InGa3P4 (R3m) (+3% biaxial strain in the (0001) plane) was studied in PBEsol (remark: doubtful), where its static εr equals 14.5.
Within PBEsol, perite (BiPbO2Cl) ((100) in-plane biaxial strain of -2%) is found to have a static εr of 24.3.
Within PBEsol, CsO (Immm) (+1% uniaxial strain along [001]) is found to have a static εr of 7.7.
Within PBEsol, NaLiNb2O6 (R3) (at 1.5 GPa) is found to have a static εr of 40.4.
K4Ag2AsBi (Amm2, orthorhombic) was studied in PBEsol (remark: doubtful), where its static εr equals 12.8.
ZnCd2S3 (Imm2, orthorhombic) (pressurized to 6 GPa) was studied in PBE, where its static εr equals 8.9.
SD-Li2PNO2 ((010) in-plane biaxial strain of +1%) was studied in PBEsol, where its static εr equals 6.6.
Ba2TiSnO6 (Amm2) (+1.6% uniaxial strain along [100]) was studied in PBEsol, where its static εr equals 31.0.
AlGaMgO4 (R3m) (at 6 GPa) was studied in PBEsol, where its static εr equals 11.8.
Within PBEsol, ordered Sn0.2Si0.8C (I-4m2, tetragonal) (pressurized to 5 GPa) (remark: doubtful) is found to have a static εr of 11.1.
Within PBE, HfO2 (P42/nmc, tetragonal) is found to have a static εr of 136.8. When HfO2 (phase not stated) is measured, the static permittivity is 25 (gate dielectric).
Within PBE, ordered Rb0.5K0.5Cl (P4/mmm, tetragonal) (under uniaxial strain of +0.5% in the [100] direction) is found to have a static εr of 6.2.
Within PBEsol, CdSrF4 (R-3m, rhombohedral) is found to have a static εr of 8.3.
ordered Mg0.5Zn0.5O (R-3m, rhombohedral) (-2.4% (0001) biaxial strain, out-of-plane dimension fixed) was studied in PBE, where its static εr equals 14.7.
Within LDA, ordered Cd0.75Zn0.25S (P-43m, cubic) (pressurized to 1.5 GPa) (remark: doubtful) is found to have a static εr of 9.3.
tetragonal WMgSr2O6 was studied in PBE, where its static εr equals 23.3.
ordered Ga0.125Al0.875P (Pm, monoclinic) (under uniaxial strain of +2% in the [010] direction) was studied in PBEsol, where its static εr equals 11.0.
Within PBEsol, Zn2MgO3 (P3m1, trigonal) (remark: doubtful) is found to have a static εr of 8.4.
AlN (F-43m, cubic) (+1.6% (001) biaxial strain, out-of-plane dimension fixed) was studied in PBE, where its static εr equals 9.0. Experimentally, AlN (F-43m) has a static permittivity of 8.07 (film, from the ellipsometric dielectric function).
ordered ZnS0.5Se0.5 (P-4m2, tetragonal) ((110) in-plane biaxial strain of -0.75%) was studied in PBE, where its static εr equals 10.0.
wurtzite GaP (P63mc, hexagonal) ((0001) in-plane biaxial strain of -1.5%) was studied in PBE, where its static εr equals 12.3. When unstrained GaP (zincblende, F-43m) is measured, the static permittivity is 11.1 (300 K).
Within PBE, Pt2RbCs3Cl12 (P-4m2, tetragonal) (under +4.5% shear between [001] and [100]) is found to have a static εr of 6.6.
CsCl-type RbCl ((110) in-plane biaxial strain of +2.4%) was studied in PBEsol, where its static εr equals 8.8. Experimentally, unstrained RbCl (NaCl type, Fm-3m) has a static permittivity of 5.2.
ordered GeS0.5Se1.5 (C2, monoclinic) (under uniaxial strain of -0.8% in the [001] direction) was studied in r²SCAN, where its static εr equals 9.0.
ScIn3O6 (R3, rhombohedral) (with the lattice vectors of In3GaO6) was studied in PBE, where its static εr equals 13.7.
wurtzite MgTe (P63mc, hexagonal) was studied in PBE, where its static εr equals 8.0. Experimentally, it has a static permittivity of 6.1 (β, wurtzite).
Al3BiO6 (R3, rhombohedral) was studied in PBE, where its static εr equals 22.0.
MgZnSe2 (P3m1) was studied in PBE, where its static εr equals 9.1.
ZrHfBa2O6 (P4/mmm, tetragonal) (under uniaxial strain of +2.25% in the [001] direction) was studied in PBEsol (remark: doubtful), where its static εr equals 67.7.
Within PBEsol, Ba2CuO2Cl (R-3m) (+1% biaxial strain in the (0001) plane) is found to have a static εr of 9.0.
zinc-blende BP (F-43m) was studied in PBE+D3(BJ), where its static εr equals 9.3. As measured, it has a static permittivity of 11 (zincblende, 300 K).
BaSiN2 (R3m, rhombohedral) was studied in PBE+D3(BJ) (remark: doubtful), where its static εr equals 15.9.